Compound & Space group & System & Functional & Remark & Result & experiment \\
\hline
In2GeGa2Te5 & R3m & - & PET-OMat-S (machine-learned potential) & - & C44 13.11 GPa; Poisson's ratio (Voigt–Reuss–Hill average) 0.325; aggregate compressional wave velocity V_P 3.097 km s⁻¹; shear sound speed (polycrystalline) 1.578 km s⁻¹; θ_D^el 172.6 K & - \\
tetragonal ZnLa2SiO6 & #123 & - & GGA-PBEsol & - & V/N 11 Å³ per atom & - \\
TaNbN2 & Cm & +2.4% uniaxial strain along [001] & LDA & doubtful & E_strained − E_unstrained 8.485 meV atom⁻¹ & - \\
W5MoN6 & P3m1 & +3.38% shear strain between [0001] and [1-100] & GGA-PBEsol & - & nearest-neighbor distance averaged over all atoms 1.986 Å; minimum first-shell distance around N 1.974 Å; maximum distance from N to its first-shell neighbors 2.083 Å & - \\
tetragonal MoW3O12 & #75 & - & GGA-PBEsol & - & lattice parameter a 5.239 Å; c 7.881 Å; calculated density 6.443 g/cm3; nearest-neighbor distance averaged over all atoms 1.827 Å; minimum first-shell distance around W 1.753 Å; maximum distance from W to its first-shell neighbors 1.904 Å & - \\
cubic MoTiPb2O6 & #225 & in the Ba2TiMoO6 lattice & LDA & doubtful & magnetization M 0.0 μB per atom & - \\
Ta4NbC5 & R-3m & +3% biaxial strain in the (0001) plane, other dimensions held & SevenNet-0 (machine-learned potential) & - & E_strained − E_unstrained 40.70 meV atom⁻¹; mean in-plane stress σ_∥ (positive = tensile) 18.22 GPa & - \\
rhombohedral sodium metaniobate & #160 & +4.5% shear deformation between [1-100] and [11-20] & HSE06@PBE & - & calculated minimum direct band gap 4.745 eV & unstrained NaNbO3 (Pbcm): smallest direct gap = 4.45 eV (295 K, spectroscopic ellipsometry) \\
perovskite-type Rh3YB & #221 & (110) biaxial strain, ε = +1.5% & GGA-PBE & - & V/N 15 Å³ per atom & unstrained Rh3YB (Pm-3m): volume = 14.44 Å³/atom (diffraction) \\
trigonal Ta5MoHf4Si6 & #143 & - & PET-OMAD-S (machine-learned potential) & - & Voigt–Reuss–Hill shear modulus 79.68 GPa; E_Hill 207.7 GPa; C11 309.8 GPa; C12 148.3 GPa; C13 79.57 GPa; C33 348.8 GPa & - \\
Fe3Co2Pt & Cmmm & - & GGA-PBEsol & doubtful: it includes the strain energy of another functional's geometry & heat of formation 0.0 eV atom⁻¹ & - \\
cadmium thiogallate (CdGa2S4) & - & - & GGA-PBE & - & reciprocal of the direction-averaged inverse hole effective mass 0.520 m_e & hole mass = 0.59 m_e (single crystal, 10 K, analysis of measured exciton spectra) \\